{"formula": "PtPdGa2", "sg": "P4/mmm", "xc": "PBEsol", "formation energy [eV/atom]": -0.58}
{"formula": "tetragonal KNbO3", "sg": "P4mm", "xc": "GW (G₀W₀@PBEsol)", "calculated band gap [eV]": 2.86}
{"formula": "CrTiCN", "sg": "Pmmm", "case": "+4.5% shear strain between [010] and [001]", "xc": "PBE", "magnetic moment per atom [μ_B/atom]": 0.00}
{"formula": "monoclinic ordered MgS0.25Se0.25Te0.5", "sg": "Pm", "xc": "PBEsol", "calculated density [g cm⁻³]": 3.373, "average nearest-neighbor distance ⟨d_NN⟩ [angstrom]": 2.565, "a [angstrom]": 7.014, "b lattice parameter [angstrom]": 4.332, "c-axis length [angstrom]": 7.509, "lattice parameter β (conventional cell) [deg]": 90.01}
{"formula": "hexagonal Ni2Ge", "sg": "P63/mmc", "xc": "PBE", "electronic density of states near the Fermi level (within about 0.2 eV) [states/eV per atom]": 0.627}
{"formula": "trigonal Ti6O", "sg": "P-31m", "observed": "volume = 15.43 Å³/atom (diffraction)", "xc": "PBEsol", "V/N [Å3/atom]": 14.8}
{"formula": "PtTe2", "sg": "P-3m1", "case": "+2% uniaxial strain along [0001]", "observed": "PtTe2 (1T monolayer, P-3m1): band gap = 0.51 eV (monolayer, film, scanning tunneling spectroscopy)", "xc": "r2SCAN+D3(BJ)", "calculated band gap [eV]": 0.00}
{"formula": "rhombohedral ordered Mg0.5Zn0.5SnO3", "sg": "R3", "case": "+1.2% biaxial strain in the (0001) plane", "xc": "PBE+D3(BJ)", "V/N [Å3/atom]": 11.9}
{"formula": "orthorhombic Cu6ZnBi", "sg": "Pmm2", "xc": "PBE", "V/N [Å3/atom]": 14.5}
{"formula": "Sc3InN4", "sg": "C2/m", "xc": "SevenNet-l3i5+D3(BJ) (machine-learned potential)", "V/N [Å3/atom]": 11.6}
{"formula": "monoclinic Nb4Co7Cu", "sg": "P2/m", "xc": "SevenNet-0 (machine-learned potential)", "V/N [Å3/atom]": 12.9}
{"formula": "cubic ordered Sn0.5Ge0.5", "sg": "F-43m", "xc": "PBE", "V/N [Å3/atom]": 29.9}
{"formula": "monoclinic LiNbO3", "sg": "C2/c", "observed": "LiNbO3 (ilmenite, R3c): density = 4.628 g/cm³ (single crystal)", "xc": "PBEsol", "a [angstrom]": 5.581, "b lattice parameter [angstrom]": 8.729, "c-axis length [angstrom]": 9.815, "calculated density [g cm⁻³]": 4.115, "average nearest-neighbor distance ⟨d_NN⟩ [angstrom]": 1.942, "lattice parameter β (conventional cell) [deg]": 93.40}
{"formula": "rhombohedral CrAuO2", "sg": "R-3m", "case": "at 10 GPa", "xc": "PBEsol", "single-crystal elastic constant C44 [GPa]": 25.95, "Poisson's ratio (Voigt–Reuss–Hill average)": 0.385, "v_L (polycrystal) [km/s]": 5.447, "shear sound speed (polycrystalline) [km/s]": 2.358, "Debye temperature derived from elastic moduli [K]": 354.7}
{"formula": "cubic ordered Si0.5Sn0.5", "sg": "Fm-3m", "xc": "PBEsol", "electronic density of states near the Fermi level (within about 0.2 eV) [states/eV per atom]": 0.542, "avg. Fermi velocity v_F [10⁵ m/s]": 12.94}
{"formula": "trigonal InTe2", "sg": "P-3m1", "case": "+2% biaxial strain in the (001) plane", "xc": "PBEsol", "electronic density of states near the Fermi level (within about 0.2 eV) [states/eV per atom]": 0.581}
{"formula": "rhombohedral AuGaS2", "sg": "R-3m", "xc": "PW91", "average electron effective mass [mₑ]": 0.25}
{"formula": "rhombohedral Hg2BiBr", "sg": "R3m", "xc": "LDA", "formation energy [eV/atom]": -0.14}
{"formula": "monoclinic Y3LuSi6N8O6", "sg": "Cm", "xc": "r²SCAN", "calculated band gap [eV]": 3.25}
{"formula": "ZrSSe", "case": "2D sheet", "xc": "MACE-MPA-0 (machine-learned potential)", "wavenumber of the lowest-lying optical phonon at the Brillouin zone centre (negative if imaginary) [1/cm]": 118.4}
{"formula": "Mg5S4Se", "sg": "R3m", "xc": "PBEsol", "average electron effective mass [mₑ]": 0.24}
{"formula": "orthorhombic Ge3TiO8", "sg": "Immm", "xc": "PBEsol", "calculated density [g cm⁻³]": 5.622, "average nearest-neighbor distance ⟨d_NN⟩ [angstrom]": 1.894, "a [angstrom]": 5.821, "b lattice parameter [angstrom]": 6.305, "c-axis length [angstrom]": 6.338, "Ti-site bond length averaged over the 6 nearest neighbours [angstrom]": 1.941}
{"formula": "GaB4N3P2", "sg": "R3m", "case": "+3% biaxial strain in the (0001) plane, other dimensions held", "xc": "PBEsol", "average nearest-neighbor distance ⟨d_NN⟩ [angstrom]": 1.688, "minimum first-shell coordination distance d_min of Ga [angstrom]": 1.915, "maximum first-shell Ga–neighbour separation r_max [angstrom]": 1.915}
{"formula": "Al5P2As2Sb", "sg": "R3m", "xc": "PET-OMAD-S (machine-learned potential)", "V/N [Å3/atom]": 23.0}
{"formula": "cubic LiRuIn2", "sg": "Fm-3m", "case": "+3% biaxial strain in the (110) plane", "xc": "PBE", "remark": "doubtful: the differences between the cells may be largely numerical noise or rounding; without LO-TO splitting", "top zone-centre optical mode [1/cm]": 345}
{"formula": "K2PdCl4", "sg": "P4/mmm", "case": "+3.6% biaxial strain in the (100) plane", "xc": "r²SCAN", "remark": "doubtful", "harmonic mean of the directional hole effective masses [mₑ]": 3.077}
{"formula": "monoclinic Co2NiAl", "sg": "C2/m", "xc": "PBEsol", "V/N [Å3/atom]": 11.0}
{"formula": "rhombohedral Bi2Te3", "sg": "R-3m", "observed": "volume = 33.95 Å³/atom (diffraction)", "xc": "PET-OMAD-S+D3(BJ) (machine-learned potential)", "V/N [Å3/atom]": 31.5}
{"formula": "PdTe2", "case": "2D sheet, +2% biaxial strain in its plane", "xc": "GLLB-SC", "calculated band gap [eV]": 1.78}
{"formula": "zinc-blende GaP", "sg": "F-43m", "observed": "volume = 20.24 Å³/atom (diffraction)", "xc": "PBEsol", "V/N [Å3/atom]": 20.1}
{"formula": "tetragonal ordered Sn0.5Si0.5C", "sg": "P-4m2", "case": "on the lattice of GeSiC2", "xc": "LDA", "remark": "without LO-TO splitting", "top zone-centre optical mode [1/cm]": 866}
{"formula": "trigonal BaAlSiH", "sg": "P3m1", "case": "-1% biaxial strain in the (0001) plane", "xc": "PBE", "remark": "without LO-TO splitting", "top zone-centre optical mode [1/cm]": 1241}